Calculated properties

Crystal	Symmetry	Case	Method	Magnetic moment per atom [Bohr magnetons per atom]	measured
Gd4BiSbC4	P4/mmm	-	HISS	2.80	-
tetragonal UCuP2	I4/mmm, no. 139	+1.5% biaxial strain in the (001) plane	HSE06 hybrid DFT	0.51	UCuP2 (I4/mmm): net moment 0.245 μB/atom (by magnetic measurements, on a single crystal)
orthorhombic MnTe2	Cmce, no. 64	+1.6% biaxial strain in the (001) plane	r2SCAN+rVV10	1.06	-
V4CdO10	Amm2	+1.5% uniaxial strain along [001], other dimensions held	DFT (PBEsol)	0.13	-